Mo6PtAl [P-4m2]; SevenNet-0 (machine-learned potential) (remark: without LO-TO splitting); top optical phonon 278 cm⁻¹
AgLaOTe [P3m1, no. 156]; HSEsol; theoretical band gap 0.26 eV
indium niobate [Cmmm, no. 65]; HSE06@PBE; theoretical band gap 4.05 eV
Pb2SnSr [P4/mmm, no. 123]; PBE+D3(BJ); volume 30.5 Å³ per atom
TiPtSi4 [F222], at 20 GPa; rev-vdW-DF2; volume 13.0 Å³ per atom
AlInP2 [P-4m2, no. 115]; PBE (remark: without LO-TO splitting); top optical phonon 399 cm⁻¹
As4Se3S3, nanosheet; PBEsol (remark: doubtful: it relaxed to a cell whose proportions differ from the given one's by over 8%); electron affinity 3.73 eV
L10 iron palladium [P4/mmm, no. 123]; PET-OMat-S (machine-learned potential) (remark: without LO-TO splitting); top optical phonon 255 cm⁻¹
InCuPd2 [P3m1, no. 156]; PET-MAD-S 1.6 (machine-learned potential); energy of formation 0.03 eV per atom
NaAu2 [Fd-3m], at 2.5 GPa; PBE; Poisson's ratio (Hill average) 0.342; longitudinal speed of sound in a polycrystal 3.334 km/s; transverse speed of sound in a polycrystal 1.634 km/s; elastic Debye temperature 200.7 K
Ni3PtSiGe3 [Pm, no. 6], uniaxial [001] strain of -2.4%; PBE; longest distance from Pt to its first shell of neighbours 2.899 Å; mean transverse strain 0.785 %
AgHF2 [R-3m]; GW (G0W0@PBE); theoretical band gap 4.81 eV
InScN2 [C2/m, no. 12], ε_biax = -0.75% in the (001) plane; PET-MAD-S 1.6 (machine-learned potential); volume 11.8 Å³ per atom
Ti4ZrN5 [R-3m, no. 166], ε_biax = +1.6% in the (0001) plane; GFN1-xTB (tight binding); energy relative to the unstrained cell 7.241 meV/atom; mean in-plane stress, positive in tension 6.760 GPa
brookite titanium dioxide [Pbca, no. 61], ε_biax = -1.5% in the (001) plane; PBE; volume 10.8 Å³ per atom [lab value: unstrained TiO2 (Pbca): volume 10.72 Å³/atom (diffraction)]
MoFeCa2O6 double perovskite, ε_biax = -1.5% in the (010) plane; PBEsol (remark: doubtful); energy relative to the unstrained cell 5.007 meV/atom; mean in-plane stress, positive in tension -4.854 GPa
nickel orthotellurate [R3, no. 146]; PBEsol (remark: not the ground state); energy of formation -0.82 eV per atom [lab value: formation enthalpy -1265 kJ/mol (powder, 298 K, transpiration vapour pressure)]
Sn2Au [Fm-3m, no. 225]; PBEsol; volume 24.8 Å³ per atom [lab value: Sn2Au (Pbca): volume 23.88 Å³/atom (diffraction)]
InAlScYN4 [Cm, no. 8]; PBE; hole mass (harmonic mean over directions) 0.641 m_e
CsRbTeI6 [F-43m], +3% uniaxial strain along [001]; PET-OMat-S (machine-learned potential); volume 48.9 Å³ per atom
SnSi4C2Ge3 [Cm, no. 8], ε_biax = +1% in the (001) plane; r²SCAN; volume 17.8 Å³ per atom
FeCoN2 [P-4m2, no. 115], ε_biax = +2.4% in the (001) plane; PBEsol; volume 9.3 Å³ per atom
molybdenum disulfide, nanosheet, both in-plane lattice constants changed by -1.6%; PBEsol; theoretical band gap 1.85 eV
V2BiAuO6 [Pmm2, no. 25]; PBEsol; lattice constant a 3.442 Å; lattice constant b 7.446 Å; lattice constant c 5.022 Å; density 7.792 g/cm³; mean distance to the nearest neighbour 1.918 Å